- La$_4$Ti$_3$O$_{12}$ (R$\bar{3}$, rhombohedral), barium atom occupying a lanthanum lattice site ($\mathrm{Ba_{La}}$) (6-fold site), 1 in 12: DFT (PBEsol) calculated widest gap near the Fermi level 3.053 eV, calculated gap between filled and empty levels 0.000 eV; vs experiment: undoped La4Ti3O12 (R-3): band gap = 3.95 eV (powder, diffuse reflectance onset)
- NaLiBe$_2$As$_2$ (11$\bar{2}$0) surface (P$\bar{3}$m1, trigonal), 5.7 Å film: sX-LDA calculated band gap 1.52 eV
- CaCu$_6$Al$_6$ (C2/m, monoclinic), neutral aluminum antisite on the copper site ($\mathrm{Al_{Cu}}$) (site 1 of 2), 26-atom cell: DFT (PBEsol) density of states within about 0.4 eV of the Fermi level 0.257 states/eV per atom
- SrPtZn (P$\bar{6}$2m, hexagonal): DFT (PBEsol) lowest optical phonon at the zone centre (negative if imaginary) 51.67 cm⁻¹
- MnPbTeO6 (P312), (11-20) surface, 10.2 Å film: WC (remark: not the ground state) electron affinity 5.36 eV
- LiNa$_2$F$_4$ (Fd$\bar{3}$m, cubic): DFT (r2SCAN) density of states within about 0.4 eV of the Fermi level 1.768 states/eV per atom
- NaMoF$_6$ (001) surface (Fm$\bar{3}$m, cubic), 8.4 Å film: HSE03 (remark: doubtful: this k-mesh is coarse for a metal) ionization energy 7.17 eV
- Fe2Co3Ge (P-3m1), (10-10) surface, 6.9 Å film: DFT (PBEsol) density of states within about 0.2 eV of the Fermi level 0.700 states/eV per atom, spin polarisation near the Fermi level -31.74 %, largest spin moment on one atom 2.972 μB